Task: estimate the r2SCAN meta-GGA result for Ni₅Cu₄Sn₂Sb [P3m1].
Answer: V/N 13 A^3/atom

Task: estimate the r2SCAN meta-GGA result for W2Ir4CuNi [P4/nmm] (+1.5% biaxial strain in the (001) plane).
Answer: V/N 14 A^3/atom

Q: What does r2SCAN+D3(BJ) give for Al₂GeSe [I-42d] (ε_biax = -2.4% in the (001) plane)?
A: The V/N is 23 A^3/atom.

Q: What does HSE06 hybrid DFT give for Hf₂FeSi [Pmmn] (remark: doubtful)?
A: The V/N is 18 A^3/atom.

Task: estimate the vdW-DF2 result for NbGe2 [I4/mmm] (-0.75% biaxial strain in the (001) plane).
Answer: V/N 18 A^3/atom

Q: What does DFT-LDA give for HfFe₄Pd [F-43m]?
A: The V/N is 12 A^3/atom.

Q: What does rVV10 give for C2H5NO2 [P1] (at 4 GPa)?
A: The V/N is 7 A^3/atom.
In experiments on C2H5NO2 (P1) at ambient pressure, the volume is 7.68 Å³/atom (100 K, diffraction).

Task: estimate the DFT (PBEsol) result for Pb4SnS4Te [I4mm].
Answer: V/N 28 A^3/atom

Task: estimate the HSE06 hybrid DFT result for SbNi2GaO6 [R3].
Answer: V/N 10 A^3/atom

Q: What does HISS give for Sr₂Se₃ [P-1]?
A: The V/N is 30 A^3/atom.

Q: What does r2SCAN meta-GGA give for Cs4Au2AsP [Amm2]?
A: The V/N is 36 A^3/atom.

Task: estimate the r2SCAN meta-GGA result for W₂Pt₂AlCu [P2₁/m] (ε_biax = -3% in the (001) plane).
Answer: V/N 14 A^3/atom